Simulation summary

Task: estimate the DFT (r2SCAN) result for Rb5ZnGeBr3 [P4/mmm].
Answer: atomic volume 42.7 Å3/atom

Q: What does DFT (r2SCAN) give for SrBeO2 [I-42d]?
A: The atomic volume is 11.2 Å3/atom.

Q: What does r2SCAN+U give for Cu3NiO6 [C2]?
A: The atomic volume is 9.9 Å3/atom.

Q: What does DFT (r2SCAN) give for wurtzite LaN [P63mc]?
A: The atomic volume is 21.9 Å3/atom.
When LaN (Fm-3m) is measured, the volume is 18.50 Å³/atom (diffraction).

Q: What does r2SCAN+rVV10 give for Ta3Te5 [C2/m]?
A: The atomic volume is 26.6 Å3/atom.

Task: estimate the DFT (r2SCAN) result for Sc3Ag [Imma].
Answer: atomic volume 22.2 Å3/atom

Q: What does r2SCAN+U give for LaCoInO5 [R3]?
A: The atomic volume is 12.0 Å3/atom.

Q: What does DFT (r2SCAN) give for ZnGeSiO5 [P1]?
A: The atomic volume is 11.3 Å3/atom.

Task: estimate the DFT (r2SCAN) result for AgMg2(PO4)2 [P21/c].
Answer: atomic volume 11.6 Å3/atom

Task: estimate the r2SCAN+U result for Fe21Ti9O40 [P1].
Answer: atomic volume 11.2 Å3/atom

Q: What does DFT (r2SCAN) give for YCo [I41/amd]?
A: The atomic volume is 20.9 Å3/atom.

Q: What does DFT (r2SCAN) give for ScFe2P [Fm-3m]?
A: The atomic volume is 11.6 Å3/atom.

Q: What does r2SCANh give for CsFeMoO5 [Pnma]?
A: The atomic volume is 21.1 Å3/atom.

Task: estimate the r2SCAN+rVV10 result for Zr2O4(CO2) [P-1].
Answer: atomic volume 12.5 Å3/atom

Q: What does DFT (r2SCAN) give for Sr2O2(O2) [C2/m]?
A: The atomic volume is 17.0 Å3/atom.
Experiment gives Sr2O2(O2) (I4/mmm) a volume of 13.76 Å³/atom (diffraction).

Task: estimate the DFT (r2SCAN) result for Mg3ScN3 [I4132].
Answer: atomic volume 12.7 Å3/atom